{"compound": "monoclinic Ag4 Cd1 P12", "space_group": "P21/c, no. 14", "method": "DD-r2SCANH with spin-orbit coupling", "theoretical Eg [eV]": 1.19}
{"compound": "trigonal Hf11 Pt1 S24", "space_group": "P-31m, no. 162", "system": "temperature: 300", "method": "Boltzmann equation in r2SCAN+rVV10", "mean phonon Γ/ω (r2SCAN+vdW, 300 K) [%]": 3.0}
{"compound": "hexagonal Ba1 Ge1 O3", "space_group": "P63cm, no. 185", "system": "temperature: 300", "method": "Boltzmann equation in r2SCAN", "maximum-to-minimum directional phonon thermal conductivity ratio at 300 K from the r²SCAN functional": 7.1, "mean relative phonon linewidth at 300 K (r2SCAN) [%]": 2.5, "relative coherence contribution to the lattice thermal conductivity at 300 K (BTE, r2SCAN) [%]": 7.71}
{"compound": "MgCu2Ge", "space_group": "P63/mmc", "method": "DFT-r2SCAN", "resistivity ρ at 300 K [μΩ cm]": 17.6}
{"compound": "tetragonal Au1 Cu1 Si1 Te4 Zn1", "space_group": "I-4, no. 82", "system": "temperature: 600, bands: hse06, carriers: holes, doping: 19", "method": "strained cells' stresses (r2SCAN)", "P-wave modulus (AMSET input) [GPa]": 87}
{"compound": "NiPt2O6", "space_group": "C2/c", "method": "r2SCANh", "net spin moment [μ_B/atom]": 0.00}
{"compound": "orthorhombic Bi1 Ge3 O8", "space_group": "Immm, no. 71", "method": "DFT-r2SCAN", "ΔHf [eV atom⁻¹]": -1.45}
{"compound": "Sc3Al17N17", "space_group": "P3m1", "method": "r2SCAN, for the best-conducting or the mean polarisation", "remark": "above a zero of ε1 at 1.35 eV that is too damped to count", "first plasmon energy Ep (best-conducting or mean polarisation) [eV]": 20.77}
{"compound": "cubic Cd1 Te3", "space_group": "Im-3m, no. 229", "system": "start: r²SCAN", "method": "G₀W₀@r2SCAN", "G0W0 quasiparticle lifetime of electrons 2 eV above the Fermi level [fs]": 6.1, "λ_IMFP of electrons at an energy of 2 eV (G0W0) [nm]": 6.2, "λ_IMFP of electrons at an energy of 5 eV (G0W0) [nm]": 3.0}
{"compound": "α-CuMoO4", "method": "r2SCAN+U", "K0 [GPa]": 57, "observed": "CuMoO4 (γ, P-1): bulk modulus 68 GPa (third-order Birch-Murnaghan fit, B' = 3.1, high-pressure powder XRD)"}
{"compound": "gamma-MgAgSb", "method": "DFT-r2SCAN", "average volume per atom [Å3/atom]": 23.0, "observed": "MgAgSb (I-4c2): volume 22.27 Å³/atom (diffraction)"}
{"compound": "trigonal ordered Ge0.75Si0.25O2 (20-21) surface", "space_group": "P3221, no. 154", "method": "DFT-r2SCAN", "surface energy σ [J/m²]": 1.43}
{"compound": "tetragonal N4 Sc4 Zr1", "space_group": "I4/m, no. 87", "method": "DFT-r2SCAN", "shear elastic modulus [GPa]": 125, "Young's modulus [GPa]": 303}
{"compound": "monoclinic Fe1 K1 O4 Pt1", "space_group": "P2/m, no. 10", "method": "r2SCAN+U", "theoretical Eg [eV]": 1.87}
{"compound": "Ag8Nb9S17F", "space_group": "P63mc", "method": "r2SCAN+rVV10", "net spin moment [μ_B/atom]": 0.00}
{"compound": "tetragonal P2 S1 Si7 Zn2", "space_group": "P-4m2, no. 115", "method": "DFT-HSE06", "ΔHf [eV atom⁻¹]": -0.26}